Benchmark for Hg2CdO2(SeO4) (P-1)

Volume: measured: 15.30 Å³/atom (diffraction) | calculated: r²SCAN+rVV10 15.18 Å³/atom; MACE-MPA-0+D3(BJ) (machine-learned potential) 16.01 Å³/atom; r2SCAN meta-GGA 15.55 Å³/atom; HSE06 hybrid DFT 15.94 Å³/atom; GGA-PBEsol 15.45 Å³/atom